HSE gives Co₂Ga₂Sn in P-3m1 a density of states N(E) averaged over approximately E_F ± 0.2 eV of 0.453 states/eV per atom, a Voigt–Reuss–Hill shear modulus of 63.58 GPa, an E_VRH of 166.9 GPa, a single-crystal elastic constant C11 of 238.4 GPa, a single-crystal elastic constant C12 of 106.4 GPa and a single-crystal elastic constant C13 of 87.09 GPa.
HSE gives β-lithium orthotantalate (-1% uniaxial strain along [001]) a volume of 9 Å3/atom. As measured, unstrained Li3TaO4 (C2/c) has a volume of 9.43 Å³/atom (293 K, diffraction).
GFN1-xTB (tight binding) gives MoW₆ in C2/m a volume of 17 Å3/atom.
optB88-vdW predicts that Mg₄IrPtAl₂ in P-6m2 has a density of states N(E) averaged over approximately E_F ± 0.2 eV of 0.440 states/eV per atom.
PET-OMat-S (machine-learned potential) gives AuCuNiSn in Ama2 a volume of 15 Å3/atom.
HSE predicts that Ga₅B₃N₇Sb in P3m1 (remark: doubtful: it includes the strain energy of another functional's geometry) has a formation energy per atom of -0.3 eV per atom.
HSE gives YbMnIn5 in P4/mmm (remark: 4f moments left out) a density of states N(E) averaged over approximately E_F ± 0.2 eV of 0.319 states/eV per atom and a largest atomic spin magnetic moment of 4.077 μ_B.
GGA-PBEsol predicts that Zr₅Cu₃ in P4/mmm (+0.5% biaxial strain in the (001) plane) has a density of states N(E) averaged over approximately E_F ± 0.2 eV of 0.813 states/eV per atom, an elastic strain energy of 0.415 meV atom⁻¹ and a mean in-plane normal stress in the tension-positive convention of 0.586 GPa.
r²SCAN gives HfTa2VC3 in R3m a density of states N(E) averaged over approximately E_F ± 0.2 eV of 0.699 states/eV per atom.
GFN1-xTB (tight binding) predicts that In2Al2BP5 in Cm has a lowest zone-centre optic mode frequency (negative when imaginary) of 32.55 cm-1.
rVV10 predicts that C₂₈H₂₄N₂O₄S₄ in P-1 (remark: doubtful: the cell isn't fully relaxed) has an average electron effective mass of 2.15 m0.
PBEsol+DMFT predicts that Mg₂CoSn in P6₃/mmc has a maximum dynamically screened moment of a d shell in the paramagnetic state of 0.204 μ_B, a max. d-shell μ_inst of 1.322 μ_B and a quasiparticle mass renormalization of 1.374.
vdW-DF-C09 predicts that K₃GaH₂F₄ in C2/m (remark: doubtful) has a hole effective mass (harmonic mean over directions) of 2.683 m0.
PET-OMat-S (machine-learned potential) predicts that LaMn₂SiGeC in P4mm has a volume of 14 Å3/atom.
SevenNet-l3i5 (machine-learned potential) gives ScAg5As in P4/mmm (+1% biaxial strain in the (001) plane) an elastic strain energy of 0.764 meV atom⁻¹ and a mean in-plane normal stress in the tension-positive convention of 0.605 GPa.
rMS-RPBEl gives BaAg2AlSe4 in I-42m a density of states N(E) averaged over approximately E_F ± 0.2 eV of 0.364 states/eV per atom.
r²SCAN predicts that Zr₅MnSb₃ in P6₃/mcm (spins alternating (0001) planes) has a volume of 21 Å3/atom.
r²SCAN gives Mg2Cd3S4Te in R3m a volume of 26 Å3/atom.
r²SCAN predicts that Au5NiSb in P4/mmm (on the lattice of Au5NiAs) (remark: doubtful) has a transverse sound velocity v_t of the polycrystalline aggregate of 1.429 km/s and a Debye temperature from elastic constants of 184.9 K.
rev-vdW-DF2 gives WS2 in P-6m2 (at 1.5 GPa) a volume of 19 Å3/atom. In experiments on WS2 (R3m) at ambient pressure, the volume is 17.74 Å³/atom (diffraction).
rVV10 gives C₆N₆Te₃ in P2₁/m an average of the 2 shortest interatomic distances from the Te site of 2.151 Å.
PET-OMat-S (machine-learned potential) gives Ni₂PSb₂Cl in P2₁ a Voigt–Reuss–Hill shear modulus of 31.58 GPa, an E_VRH of 83.69 GPa, a polycrystalline Poisson's ratio ν (Hill average) of 0.325, a longitudinal wave speed c_L in a polycrystal of 4.340 km/s, a transverse sound velocity v_t of the polycrystalline aggregate of 2.210 km/s and a Debye temperature from elastic constants of 279.9 K.
mTASK predicts that TiMnCoGa in F-43m has a density of states N(E) averaged over approximately E_F ± 0.2 eV of 0.397 states/eV per atom, a mean Fermi velocity ⟨v_F⟩ of 3.449 10⁵ m/s, a spin polarization P close to the Fermi level of -3.64 % and a largest atomic spin magnetic moment of 3.907 μ_B.
HSE gives Ti₄ZrSiN₂ in P-6m2 a density of states N(E) averaged over approximately E_F ± 0.2 eV of 0.491 states/eV per atom.
r²SCAN predicts that Sr₄CrFeO₆ in C2/m (+1.6% uniaxial strain along [001]) has a volume of 15 Å3/atom.
HSE gives Ti₃Pd₂PtIn₃ in P-62m a formation energy per atom of -0.6 eV per atom.
r²SCAN predicts that hexagonal niobium disilicide has a density of states N(E) averaged over approximately E_F ± 0.2 eV of 0.352 states/eV per atom, a Voigt–Reuss–Hill shear modulus of 152.0 GPa, an E_VRH of 357.5 GPa, a total energy with respect to the P6422 structure of 0.00 meV atom⁻¹, a polycrystalline Poisson's ratio ν (Hill average) of 0.176 and a longitudinal wave speed c_L in a polycrystal of 8.259 km/s. In experiments on it, the shear modulus is 153.2 GPa (single crystal, resonant ultrasound spectroscopy), the Young's modulus is 362 GPa and the Poisson's ratio is 0.18 (single crystal, isotropic average of resonant ultrasound elastic constants).
GGA-PBEsol gives FePtNi₄ in C2/m a density of states N(E) averaged over approximately E_F ± 0.2 eV of 0.842 states/eV per atom, a spin polarization P close to the Fermi level of -56.19 % and a largest atomic spin magnetic moment of 2.818 μ_B.
MACE-MPA-0 (machine-learned potential) predicts that PbZnSSe in P6₃mc (remark: without LO-TO splitting) has a highest-frequency Γ mode without LO–TO splitting of 273 cm-1.
GGA-PBEsol gives Ga5AlAs2Sb4 in C2 (remark: doubtful: the gap is so narrow that the bands may be inverted) a hole effective mass (harmonic mean over directions) of 0.047 m0.
MS-PBEl predicts that SnHg₃Se₄ in I-42m (-1% uniaxial strain along [100]) has a calculated lowest direct bandgap of 1.124 eV.
r²SCAN gives Co2Pt2NiAl5 in Amm2 (+2.4% uniaxial strain along [010], other dimensions held) a magnetic moment per atom of 0.2 μ_B/atom.